Computed values

Calculations on inverse perovskite Ti₃InC with PET-OMAD-S (machine-learned potential) (remark: without LO-TO splitting) yield an ω_max(Γ) of 653 cm^-1.

Calculations on thortveitite (Sc₂Si₂O₇) [C2/m, monoclinic] with DFT (PBEsol) yield a crystallographic density Dx of 3.387 g cm⁻³, a nearest-neighbor distance averaged over all atoms of 1.715 Å, a lattice parameter a of 6.487 Å, a unit-cell edge length b of 8.502 Å, a lattice constant c of 4.702 Å and an angle β between the conventional lattice vectors a and c of 102.6 °. In the lab, it shows a density of 3.3 g/cm³ (thortveitite) and a = 6.503, b = 8.498, c = 4.682 Å (structure refinement, on the paper's own axes).